First-principles data

PBEsol, at 300 K with vibrations, on the crystal relaxed again in that gives hcp Gd a volume per atom of 31.6 Å3/atom. Experimentally, it has a volume of 33.10 Å³/atom (diffraction).
HSE06 gives monoclinic NaV₂O₄ (sodium vanadium oxide) (C2/c) an a-axis lattice constant of 11.849 Å, a length of lattice vector b of 5.792 Å, a c of 5.041 Å and an angle β between lattice vectors a and c of 107.21 degrees.